At the r2SCAN meta-GGA level, LaAsO4 in I41/amd shows a maximum phonon frequency at Γ (simulation cell) of 857.6 cm-1.
According to GGA-PBEsol, Cd3HgS3Te in Cm has a bulk elastic modulus of 52 GPa.
At the GGA-PBEsol level, Pd3Ge in Pm-3m shows a lowest zone-center optical phonon frequency (negative if imaginary) of 76.36 cm-1.
According to HSE06 hybrid DFT, CuIn2AsSe2 in I-4m2 has an enthalpy of formation of -0.51 eV atom⁻¹.
At the GGA-PBEsol level, Al4 Ga1 In1 Pd4 in C2/m (at p = 3 GPa) shows an atomic volume of 16.2 Å³/atom.
According to r2SCAN+rVV10, Fe3 Se1 in Cmcm has an enthalpy of formation of 0.09 eV atom⁻¹.
According to BLYP, Y2Hf2O7 (yttrium hafnate) in C2/m has an atomic volume of 17.1 Å³/atom.
According to vdW-DF, Ir1 N2 Pb2 Rh1 in Pmmm has a density of states N(E) averaged over approximately E_F ± 0.2 eV of 0.389 states/eV per atom.
At the WC level, C2 Mo3 N2 Zr1 in Pmmm (remark: doubtful: it includes the strain energy of another functional's geometry) shows an enthalpy of formation of -0.59 eV atom⁻¹.
According to r2SCAN meta-GGA, N3 W1 Y1 in Pm (under biaxial strain of +2.4% in the (001) plane) has a maximum distance from Y to its first-shell neighbors of 2.378 Å and an out-of-plane strain normal to (001) of -1.869 %.
According to HSE06+D3, bcc sulfur(VI) fluoride has a density ρ of 2.527 g/cm^3 and a mean NN distance of 1.563 Å. Experiment gives SF6 (phase not stated) a density of 2.863 g/cm³ (77.95 K).
At the HSE06 hybrid DFT level, Ba2 Ga2 Nb1 O10 Ta1 in P-1 shows a theoretical direct gap E_g,dir of 4.783 eV.
At the r2SCAN50 level, Ge1 Ni1 O3 in R3c (remark: not the ground state) shows an atomic volume of 9.0 Å³/atom.
According to rVV10, InSbTe3 in Cmc21 has a lowest zone-center optical phonon frequency (negative if imaginary) of 28.26 cm-1.
According to SCAN, F6 Mn1 Rb2 V1 in Fm-3m has an atomic volume of 14.7 Å³/atom.
According to DFT-LDA, Cd1 In2 O6 Si1 in R-3 has a hole effective mass m_h* harmonically averaged over directions of 1.540 m₀.
At the DFT-LDA level, As1 Sc2 Sn1 in R-3m shows an atomic volume of 21.2 Å³/atom.
At the DFT-LDA level, Ir1 Ru5 in P-62m (remark: doubtful) shows a density of states N(E) averaged over approximately E_F ± 0.2 eV of 0.727 states/eV per atom.
According to r2SCAN+SOC, CsSnGaCl6 in P312 has an electron effective mass of 1.45 m₀.
According to GGA-PBEsol, B3 Ca5 F1 O9 in Cm (at p = 4 GPa) has an atomic volume of 11.9 Å³/atom. Experiment gives B3 Ca5 F1 O9 (Cm) at ambient pressure a volume of 12.59 Å³/atom (diffraction).
At the r2SCAN+D3(BJ) level, Al1 Ir1 Li1 Ta1 in F-43m (under biaxial strain of +1.5% in the (001) plane) shows a static dielectric constant of 31.3.
At the HSE06+D3 level, Cl6 Pd1 S2 in P-1 (at p = 2 GPa) (remark: without LO-TO splitting) shows a top zone-centre optical mode of 533 cm-1.
At the r2SCAN+SOC level, BaIrF6 (barium hexafluoroiridate(IV)) in R-3m shows a largest on-site spin moment of 0.382 μB and a maximum on-site orbital magnetic moment (absolute value) of 0.569 μB.
According to HISS, Ni1 Pt1 in Pm-3m (keeping the NiAl lattice) (remark: without LO-TO splitting) has a top zone-centre optical mode of 301 cm-1.
At the Stillinger-Weber (force field) level, Hg1 Se2 Te1 Zn2 in Imm2 shows an atomic volume of 26.2 Å³/atom.
At the AM05 level, Cd5 Cu1 Pd2 in Cmmm (remark: doubtful: it includes the strain energy of another functional's geometry) shows an enthalpy of formation of -0.18 eV atom⁻¹.
At the GGA-PBEsol level, Cu2 In1 Rh1 in I-4m2 shows an elastic tensor component C13 of 150.2 GPa, an elastic tensor component C33 of 202.8 GPa, an elastic tensor component C44 of 73.09 GPa, a free-carrier plasma energy averaged over all directions of 6.030 eV, an unscreened plasma energy in the basal plane of 5.151 eV and a c-axis Drude plasma frequency of 7.484 eV.
At the GGA-PBEsol level, BaSbBiO6 in P312 shows an atomic volume of 16.5 Å³/atom.
According to r2SCAN meta-GGA, Br2 Cl4 In1 Li1 Na2 in P1 (uniaxial strain ∥ [100]: +1.6%) has a unit-cell parameter a of 6.821 Å, a cell parameter along the b axis of 6.734 Å, a length of lattice vector c of 7.664 Å, a density ρ of 2.916 g/cm^3, a mean NN distance of 2.597 Å and a d_min(Br–first shell) of 2.634 Å.
According to HSE06 hybrid DFT, Au1 Cd1 Ni1 Sr1 in R3m (remark: without LO-TO splitting) has a top zone-centre optical mode of 180 cm-1.
At the HSE06 hybrid DFT level, N3 Nb2 Ti2 in I4/mmm shows a lowest zone-center optical phonon frequency (negative if imaginary) of 134.1 cm-1.
At the G0W0+BSE level, thortveitite-type In2Ge2O7 in C2/m shows a real part of the complex refractive index at 589 nm with excitonic effects of 1.879.